Calculated properties

- In<sub>5</sub>AlN<sub>4</sub>P<sub>2</sub> (No. 8), uniaxial strain ∥ [100]: +3.6%: MACE-MPA-0+D3(BJ) (machine-learned potential) average volume per atom 17.4 Å3/atom
- SnSSe (No. 186): DFT-LDA average volume per atom 22.0 Å3/atom
- alpha-germanium selenide, uniaxial strain ∥ [001]: -1.5%: DFT-LDA average volume per atom 21.3 Å3/atom [measured: unstrained GeSe (Pnma): volume = 22.57 Å³/atom (diffraction)]
- B<sub>6</sub>NP<sub>3</sub>Sb<sub>2</sub> (No. 156): MACE-MPA-0 (machine-learned potential) average volume per atom 12.8 Å3/atom
- Ge8Se7Te (C2/m): PET-OMAD-S (machine-learned potential) average volume per atom 22.0 Å3/atom
- half-Heusler LuPtBi (No. 216): PET-OMat-S (machine-learned potential) average volume per atom 24.7 Å3/atom
- LaAlSi (No. 109), (001) plane strained biaxially by +1.2%: DFT-LDA average volume per atom 22.2 Å3/atom
- KLaTi<sub>2</sub>O<sub>6</sub> (No. 38): MACE-MPA-0 (machine-learned potential) average volume per atom 12.3 Å3/atom
- TiCuAl<sub>2</sub> (No. 160): PET-OMat-S (machine-learned potential) average volume per atom 15.3 Å3/atom
- IrPdSi<sub>2</sub> (No. 26): DFT-LDA average volume per atom 14.2 Å3/atom
- SnSi2 (P6/mmm): DFT (PBE) average volume per atom 20.5 Å3/atom
- NbTi3C4 (Pmmm), -2.4% biaxial strain in the (001) plane: GFN1-xTB (tight binding) average volume per atom 9.1 Å3/atom
- HfV<sub>4</sub>S<sub>5</sub>Se<sub>5</sub> (No. 156): PBE+D3(BJ) average volume per atom 18.5 Å3/atom
- Y2Ga2AlInN6 (P1): DFT-LDA average volume per atom 13.3 Å3/atom
- Ta<sub>2</sub>Ag (No. 65): r2SCAN meta-GGA average volume per atom 17.6 Å3/atom
- Cu2H2OS (Pm), +1.6% biaxial strain in the (001) plane: MACE-MPA-0 (machine-learned potential) average volume per atom 12.0 Å3/atom
- ordered Mg<sub>0.5</sub>Zn<sub>0.5</sub>O (No. 12): r2SCAN meta-GGA average volume per atom 9.5 Å3/atom
- NbC (F-43m), +0.75% uniaxial strain along [111]: PET-OMat-S (machine-learned potential) average volume per atom 14.4 Å3/atom [measured: unstrained NbC (Fm-3m): volume = 11.16 Å³/atom (diffraction)]
- zinc-blende germanium carbide (No. 216), (001) plane strained biaxially by -2%: MACE-MPA-0 (machine-learned potential) average volume per atom 12.1 Å3/atom
- Mo<sub>2</sub>Ir (No. 225): MACE-MPA-0 (machine-learned potential) average volume per atom 17.9 Å3/atom
- WRh (No. 221): DFT (PBE) average volume per atom 15.4 Å3/atom
- ordered Zr<sub>0.2</sub>Hf<sub>0.8</sub>N (No. 71): r2SCAN meta-GGA average volume per atom 11.6 Å3/atom
- ReSSe (No. 164): PBE+D3(BJ) average volume per atom 17.8 Å3/atom
- Cd3Be3SSe5 (P3m1): DFT (PBE) average volume per atom 22.6 Å3/atom
- ZnLa2P2Te (P-6m2): PET-OMat-S (machine-learned potential) average volume per atom 33.6 Å3/atom
- HfMnP (P4/nmm): PET-OMat-S (machine-learned potential) average volume per atom 14.4 Å3/atom
- perovskite CaCrO<sub>3</sub>: PBE+U average volume per atom 10.9 Å3/atom
- tetragonal Ba122, (001) plane strained biaxially by +1.2%: DFT (PBEsol) average volume per atom 19.2 Å3/atom [measured: unstrained BaFe2As2 (I4/mmm): volume = 20.43 Å³/atom (293 K, diffraction)]
- tetragonal SnTiO<sub>3</sub>: MACE-MPA-0 (machine-learned potential) (remark: doubtful: it relaxed to a cell whose proportions differ from the given one's by over 8%) average volume per atom 14.7 Å3/atom
- HfZrO4 (P21/c): PET-MAD-S 1.6 (machine-learned potential) average volume per atom 12.7 Å3/atom
- Li<sub>2</sub>CuCl<sub>3</sub> (No. 164): PET-OMat-S (machine-learned potential) average volume per atom 16.9 Å3/atom
- PtPd<sub>4</sub>NiSi<sub>3</sub> (No. 6): DFT (PBEsol) average volume per atom 13.6 Å3/atom